Computed values

Compound & Space group & Case & lab value & Functional & Remark & Result \\
\hline
Ni$_3$PtAg$_5$ & Imm2 & ferromagnetic order & - & DFT-PBEsol & - & net magnetic moment μ 0.13 μB per atom \\
Pu2O2S & P-3m1 & - & - & optB88-vdW+U & - & net magnetic moment μ 2.00 μB per atom \\
C18H10Cl2O2S2 & P21/c & - & a = 4.646, b = 15.943, c = 10.191 Å (single crystal, 130 K, single-crystal X-ray diffraction, on the paper's own axes) & r2SCAN+D3(BJ) & - & lattice constant a 4.686 Å; b 15.85 Å; unit-cell parameter c 10.12 Å; mass density 1.750 g cm⁻³; nearest-neighbor distance averaged over all atoms 1.266 Å; lattice angle β of the conventional cell 96.74 ° \\
Na$_2$GaH$_5$ & P4/mmm & - & - & r2SCAN0 & - & theoretical smallest valence-to-conduction band gap at the same k-point 2.646 eV \\
LiNbCoAl & F-43m & -0.8% uniaxial strain along [110] & - & DFT-HSE06 & - & strong optical absorption onset E$_{onset}$ at 10 μm⁻¹ 1.767 eV; reflectivity R(λ = 589 nm) 55.66 %; real refractive index (589 nm) 6.454; imaginary part of the refractive index at 589 nm 1.630; real refractive index (193 nm) 1.679; imaginary part of the refractive index at 193 nm 2.083 \\
1T-SiTe$_2$ & P$\bar{3}$m1 & - & - & r2SCAN+D4 & - & electronic density of states near the Fermi level (within about 0.2 eV) 0.402 states/eV per atom; average Fermi velocity 5.176 10⁵ m/s \\
Mn2AlB2 MAB phase & Cmmm & -2.4% biaxial strain in the (100) plane & unstrained Mn2AlB2 (Cmmm): band gap 0 eV (metallic, no gap) & optB88-vdW & - & theoretical VBM–CBM gap 0.00 eV \\
ZrGeSi$_2$O$_8$ & P3 & - & - & DFT-PBEsol & - & formation enthalpy -2.64 eV/atom \\
3R-Ta$_2$CS$_2$ & - & +3% equibiaxial strain in (0001) & unstrained Ta2CS2 (3-layer polytype, R-3m): a = 3.276, c = 25.62 Å (powder) & r2SCAN+D3(BJ) & - & lattice constant a 3.372 Å; unit-cell parameter c 25.06 Å; mass density 8.845 g cm⁻³; nearest-neighbor distance averaged over all atoms 2.357 Å; min. C–1NN distance 2.265 Å; longest C bond length in the first coordination shell 2.265 Å \\
MnNi$_3$ & P6$_3$/mmc & - & MnNi3 (Cu3Au type, Pm-3m): saturation moment per atom 1.1 μB (0 K, ordered) & DFT-PBEsol & - & net magnetic moment μ 1.12 μB per atom \\
WCu3 & Fm-3m & -1.2% biaxial strain in the (001) plane & - & WC & doubtful: the average over energy may be far from the value at the Fermi level itself, and can even change the other way & electronic density of states near the Fermi level (within about 0.2 eV) 0.596 states/eV per atom \\
Pb$_2$HgSeTe$_2$ & I4/mmm & - & - & DFT-r2SCAN & - & formation enthalpy -0.35 eV/atom \\
TiPtS$_3$Te & P3m1 & - & - & DFT (LDA) & - & electronic density of states near the Fermi level (within about 0.2 eV) 0.414 states/eV per atom \\
ilmenite-type ZnSiO3 & R-3 & +1% biaxial strain in the (10-10) plane & unstrained ZnSiO3 (C2/c): volume 11.05 Å³/atom (diffraction) & DFT-HSE06 & - & volume per atom 9.1 Å³ per atom \\
beta-NaFeO2-type MgSiN$_2$ & - & at 6 GPa & - & LAK & - & hole effective mass (harmonic mean over directions) 1.450 m0; median photon energy of the optical transitions 10.70 eV \\
AuIn$_2$SnBi & P3m1 & - & - & SCAN+rVV10 & - & electronic density of states near the Fermi level (within about 0.2 eV) 0.457 states/eV per atom \\